orthorhombic CaTiO3(001), film 10.7 angstroms in thickness by GGA-PBE => computed band gap 2.81 eV [measured: bulk CaTiO3 (Pnma): band gap = 3.62 eV]
trigonal CoSO [P3m1], nanosheet, 1-layer-thick film by rev-vdW-DF2 => computed band gap 0.00 eV
tetragonal PbSn4Te5(110) [I4/mmm], film 9.7 angstroms in thickness by RPBE => computed band gap 0.56 eV
TiP-type HfP(11-20) [P63/mmc], film 7.3 angstroms in thickness by r²SCAN => computed band gap 0.00 eV
tetragonal ordered Ga0.8Al0.2P(100) [I-4], film 17.4 angstroms in thickness by PBE+D3 => computed band gap 1.19 eV
rock-salt PbSe(110), film 11.0 angstroms in thickness by revTPSS => computed band gap 0.20 eV [measured: bulk PbSe (cubic, Fm-3m): band gap = 0.27 eV (300 K)]
tetragonal ZrO2(100) [P42/nmc], film 9.0 angstroms in thickness by GLLB-SC => computed band gap 5.84 eV [measured: bulk ZrO2 (tetragonal, P42/nmc): band gap = 5.8 eV]
wurtzite ZnTe [P63mc], (10-10) surface, 11.1 Å film by GGA-PBE => computed band gap 1.72 eV [measured: ZnTe (P63mc): band gap = 2.3 eV (nanostructure, micro-photoluminescence of single nanowires at room temperature)]
ilmenite-type KSbO3 by HSE => computed band gap 4.23 eV
monoclinic Ti4CoIrNi2Si4 [Pm] by revPBE => computed band gap 0.00 eV
orthorhombic Al2Cl3F3 [Fmmm] by TPSS => computed band gap 2.80 eV
rhombohedral InAlS3(10-10) [R-3], film 3.7 angstroms in thickness by DFT-LDA => computed band gap 1.76 eV
monoclinic Ge2Sb2Te5(010) [Cm], film 6.0 angstroms in thickness by GGA-PBE => computed band gap 0.43 eV [measured: bulk Ge2Sb2Te5 (amorphous): optical gap = 0.7 eV (optical absorption)]
rhombohedral ordered In0.75Ga0.25P(11-20) [R3m], film 4.1 angstroms in thickness by GGA-PBEsol => computed band gap 1.76 eV [measured: In0.75Ga0.25P (P63mc): band gap = 1.6 eV (nanostructure, 10 K, photoluminescence assigned to band-to-band emission)]
zinc-blende Si0.5Ge0.5 [F-43m] by PW91 => computed band gap 0.62 eV [measured: Si0.5Ge0.5 (alloy, amorphous): optical gap = 1.45 eV (film, hydrogenated a-Si,Ge:H, about 50 at.% Ge, glow discharge, Tauc plot)]
monoclinic Ti2CSi(100) [P21/m], film 4.7 angstroms in thickness by GGA-PBE => computed band gap 0.00 eV
orthorhombic RhCo4(010) [Immm], film 3.5 angstroms in thickness by GGA-PBEsol => computed band gap 0.00 eV
Al2CO [P-6m2] by HSE06@PBE => computed band gap 3.11 eV
K2AgSbCl6 [Fm-3m] by GGA-PBEsol => computed band gap 1.21 eV
hexagonal NaAgCO3 [P63/mmc] by HSE03 => computed band gap 2.48 eV
tetragonal K2HgO2(100) [I4/mmm], film 5.8 angstroms in thickness by HSE06@PBE => computed band gap 1.92 eV
trigonal Ga3PAsSb [P3m1] by r2SCAN+D3(BJ) => computed band gap 0.00 eV
trigonal Pb3S2Se(10-10) [P-3m1], film 3.7 angstroms in thickness by HSE03 => computed band gap 1.16 eV
Mg3Zn2O5 [C2/m] by TPSS => computed band gap 2.86 eV